We ran r2SCAN+rVV10 on In₆NiRh₅(001) surface [P2/m] (20.5 Å thin film) and found that its electronic DOS in a window of about ±0.2 eV centered on the Fermi energy is 0.419 states/eV per atom.

We ran HSE06 on a Te atom occupying a Bi lattice site (site 2 of 2) in barium bismuthate (BaBiO₃) [P1̄] (1 out of 6) and found that its ΔE_sub is -1.08 eV.

We ran LAK on LaY₆SbO₁₂ [R3̄] (remark: doubtful: it includes the strain energy of another functional's geometry) and found that its mixing enthalpy with respect to R3̄ Y₃SbO₆ and R3̄ Y₃LaO₆ is 10.74 meV/atom.

When the neutral Al vacancy (site 2 of 2) in Al₂In₅As₇ [P1] (28-atom supercell) is calculated with r2SCAN, the mean outward relaxation of the nearest neighbours around the defect is -0.167 Å and the maximum atomic displacement in the host lattice is 0.314 Å.

We ran r2SCAN on tungsten dioxide (WO₂) [Fddd] and found that its calculated bandgap energy is 0.00 eV.

We ran HSE06 on the (001) surface of CaNi2In2 [C2/m] (9.7 Å film) (remark: doubtful: it includes the strain energy of another functional's geometry) and found that its specific surface energy is 1.05 J/m².

We ran PBEsol on CdPb₂SeTe₂ [P3m1] and found that its E_f is -0.38 eV per atom.

When FeMn₂B₂(101) surface [P4/mbm] (5.1 Å thin film) is calculated with HSE06, the magnetic moment is 1.68 μB per atom.

When Y4GeBiSe2 [P2/m] is calculated with r2SCAN+rVV10, the electronic DOS in a window of about ±0.4 eV centered on the Fermi energy is 0.265 states/eV per atom.

We ran HSE06 on K₂Rb₂OBr₂(001) surface [I4/mmm] (8.6 Å thin film) and found that its calculated minimum direct band gap is 2.307 eV.

When Al₁₂Ga₃Zn [P4/mmm] is calculated with r2SCAN, the unit cell dimension a is 4.033 Å and the lattice parameter c is 15.78 Å.

We ran PBE0@PBE on As substituting for Se in a sheet of GaSe (1 in 18) and found that its E_vac − E_VBM is 6.19 eV.

We ran TM on Ti₂HfSiO₈ [Imm2] (remark: doubtful: it includes the strain energy of another functional's geometry) and found that its E_f is -3.09 eV per atom.

When the neutral Zn vacancy in ZnIrFe₂ [Cmmm] (32-atom supercell) is calculated with PBEsol, the electronic DOS in a window of about ±0.4 eV centered on the Fermi energy is 0.909 states/eV per atom, the near-EF spin polarization is -21.12 %, the net spin magnetization integrated over the cell is 39.81 Bohr magnetons and the maximum spin magnetic moment on a single atom is 2.451 Bohr magnetons.

We ran vdW-DF2 on delta-tungsten mononitride [P6̄m2] and found that its electronic DOS in a window of about ±0.4 eV centered on the Fermi energy is 0.549 states/eV per atom.

When CoCr₅(100) surface [Cmmm] (5.9 Å thin film) is calculated with PBEsol (remark: doubtful), the magnetic moment is 0.34 μB per atom.

We ran r2SCAN+SOC on P substituting for Te (next to 3 Ag and 3 Sb) in Ag4GeSb3Te8 [R-3m] (1 in 16) and found that its electronic DOS in a window of about ±0.4 eV centered on the Fermi energy is 0.299 states/eV per atom.

We ran HSE06 on a neutral Mg vacancy (site 4 of 5) in CaMg14Hf [P4/mmm] (32-atom cell, from the pure elements) (remark: doubtful: it includes the strain energy of another functional's geometry) and found that its energy of formation is 1.42 eV.

We ran rVV10 on Bi2Te3 [Cm] and found that its bulk elastic modulus is 31 GPa. As measured, Bi2Te3 (alpha, rhombohedral tetradymite, R-3m) has a bulk modulus of 32.5 GPa.

When CuO₂Br(112̄0) surface [R3̄m] (9.4 Å thin film) is calculated with HSE06, the electronic DOS in a window of about ±0.2 eV centered on the Fermi energy is 0.264 states/eV per atom, the near-EF spin polarization is 9.52 % and the maximum spin magnetic moment on a single atom is 0.943 Bohr magnetons.

When a neutral C interstitial in Ca2Zn3GaGe4 [P-4m2] (30-atom cell) is calculated with r2SCAN, the electronic DOS in a window of about ±0.4 eV centered on the Fermi energy is 0.213 states/eV per atom.

We ran PBEsol on a Ti atom occupying an In lattice site (site 7 of 7) in In₇NP₃As₃ [Imm2] (1 out of 14) (remark: doubtful) and found that its net spin magnetization integrated over the cell is 0.349 Bohr magnetons and its maximum spin magnetic moment on a single atom is 0.231 Bohr magnetons.

We ran PBEsol on RhCs₄O₄ [C2/m] and found that its optical absorption threshold at 10 per micron is 1.786 eV, its 589 nm reflectivity is 28.51 %, its refractive index at a wavelength of 589 nm is 2.286, its imaginary part of the refractive index at 589 nm is 1.412, its refractive index at a wavelength of 193 nm is 1.766 and its imaginary part of the refractive index at 193 nm is 1.021.

We ran PBEsol on a Ge atom occupying an Al lattice site (site 4 of 6) in Al₆P₃AsSb₂ [P3m1] (1 out of 18) (remark: doubtful) and found that its net spin magnetization integrated over the cell is 0.333 Bohr magnetons and its maximum spin magnetic moment on a single atom is 0.032 Bohr magnetons.

When the neutral Ce vacancy in rock-salt cerium monoxide (Ce-rich limit, 32-atom supercell) is calculated with r2SCAN, the energy of formation is 2.52 eV.

We ran HSE06 on Cu₂MgSiSe₃Te [Cm] and found that its calculated bandgap energy is 1.80 eV.

When Ga₂IrV₄Zr [I4/mmm] is calculated with r2SCAN+rVV10, the electronic DOS in a window of about ±0.4 eV centered on the Fermi energy is 0.993 states/eV per atom.

We ran r2SCAN+rVV10 on Al₃Zn₂LiNi₃Sc₃ [Imm2] and found that its atomic volume is 14.4 Å³/atom.

When Cu₂Pd₂Ba₃(010) surface [C2/m] (10.9 Å thin film) is calculated with r2SCAN+SOC, the electronic DOS in a window of about ±0.2 eV centered on the Fermi energy is 0.495 states/eV per atom.

We ran r2SCAN on HoNaS₂ [R3̄m] (remark: not the ground state) and found that its maximum spin magnetic moment on a single atom is 3.961 Bohr magnetons.

We ran PBEsol on Y2TaPt9 [P4/mmm] and found that its electronic DOS in a window of about ±0.4 eV centered on the Fermi energy is 0.370 states/eV per atom.

When the neutral Si vacancy in Co₂Sc₂Si [C2/m] (35-atom supercell) is calculated with r2SCAN, the mean outward relaxation of the nearest neighbours around the defect is 0.051 Å and the maximum atomic displacement in the host lattice is 0.062 Å.